Compound, Space group, Case, measured, Theory, Remark, Highest-frequency Γ mode without LO–TO splitting [cm^-1]
Co2NiSi6, I4/mmm, -1% uniaxial strain along [100], -, MACE-MPA-0 (machine-learned potential), without LO-TO splitting, 367
Sc3SbSe3Te3, Cm, -, -, SevenNet-l3i5 (machine-learned potential), without LO-TO splitting, 245
antifluorite Be₂C, -, -, -, GGA-PBEsol, without LO-TO splitting, 708
HfZrN2, P4/mmm, at 3 GPa, -, GGA-PBE, without LO-TO splitting, 522
rutile HfO₂, -, "ε_[100] = +2.4%, uniaxial", unstrained HfO2 (P21/c): highest zone-centre phonon = 773 cm⁻¹ (Raman scattering), GGA-PBEsol, without LO-TO splitting, 790
α-CuAlCl₄, -, -, -, GGA-PBEsol, without LO-TO splitting, 500
Pb₂SSe, "R3̄m, #166", -, -, PET-MAD-S 1.6 (machine-learned potential), without LO-TO splitting, 188
Sn₅GeSi₄, "Imm2, #44", -, -, PET-OMat-S (machine-learned potential), without LO-TO splitting, 359
In₆Se₇, "P2₁/m, #11", -, -, SevenNet-0 (machine-learned potential), without LO-TO splitting, 206
Pd₅AlI₂, -, sheet, -, GGA-PBEsol, without LO-TO splitting, 264
PtAl₇, "Pmmm, #47", -, -, EAM (force field), without LO-TO splitting, 299
2H-GaAs, -, -, "GaAs (P63mc): highest zone-centre phonon = 267 cm⁻¹ (nanostructure, Raman scattering at room temperature)", WC, without LO-TO splitting, 268